BLYP predicts that hexagonal BaMgAu (space group P-6m2) has a volume of 33.1 Å³/atom.
DFT-PBEsol predicts that tetragonal TaAsP (space group P4/nmm) has a volume of 15.8 Å³/atom.
DFT-HSE06 predicts that trigonal Cs2NaTa3O9 (space group P-3m1) has a volume of 13.3 Å³/atom.
DFT-PBEsol predicts that tetragonal Be2ZnHgSe4 (space group I-4) has a volume of 20.6 Å³/atom.
In the lab, ScGa2 (Imma) shows a volume of 18.06 Å³/atom (diffraction). HSEsol predicts that orthorhombic ScGa2 (space group Cmcm) has a volume of 17.9 Å³/atom.
DFT-HSE06 predicts that tetragonal Ni6Zn2N (space group P4/mmm) has a volume of 10.7 Å³/atom.
DFT-PBEsol predicts that orthorhombic ZrVB4 (space group Immm) has a volume of 9.0 Å³/atom.
PET-MAD-S 1.6 (machine-learned potential) predicts that tetragonal Sn2SSe (space group I41/amd) has a volume of 26.1 Å³/atom.
DFT-PBEsol predicts that orthorhombic NbVPt8 (space group Cmmm) has a volume of 15.0 Å³/atom.
DFT-r2SCAN gives cubic CaZnAgIn (space group F-43m) a volume of 20.9 Å³/atom.
rSCAN gives tetragonal MoGeAs (space group P4/nmm) a volume of 16.2 Å³/atom.
DFT (LDA) gives monoclinic GaGeTe (space group C2/m) (+0.75% strain applied along the [100] axis) a volume of 26.6 Å³/atom.